First-principles data

In the lab, unstrained ZnO (P63mc) shows a highest zone-centre phonon of 551.7 cm⁻¹ (single crystal, 10 K, inelastic neutron scattering). Calculations on ZnO in F-43m (-1.6% uniaxial strain along [110]) with CHGNet 0.3.0 (machine-learned potential) (remark: without LO-TO splitting) yield a highest optical phonon frequency at Γ of 352 cm^-1.

Calculations on ordered Zn0.5Cd0.5Se in P-4m2, tetragonal with rVV10+SOC yield a volume per atom of 26.7 Å3/atom.

When PbCl2 (Pnma) is measured, the volume is 25.91 Å³/atom (diffraction). Calculations on PbCl2 in Fm-3m, cubic with DFT-LDA yield a volume per atom of 26.9 Å3/atom.

Calculations on Cs2H2TeSe in P1 with DFT (PBEsol) yield a highest Γ-point phonon frequency of the simulation cell of 2285 cm^-1.

With r2SCAN meta-GGA, we obtain for HfCrPt4 in Pmmm, orthorhombic (lattice parameters set to HfMoPt4 values) (remark: doubtful) a lowest optical phonon frequency at Γ (imaginary shown as negative) of 47.40 cm^-1.

With HSE06 hybrid DFT, we obtain for GdIr2Ga2 in I4/mmm, tetragonal (-2% strain applied along the [001] axis) a lowest optical phonon frequency at Γ (imaginary shown as negative) of 88.21 cm^-1.

With revPBE0, we obtain for Sc2GeTe4 in C2/m, monoclinic a theoretical Eg (direct) of 1.794 eV.

Calculations on Tl2PbI4 in C2/m, monoclinic with HSE06 hybrid DFT yield an enthalpy of formation of -0.80 eV atom⁻¹.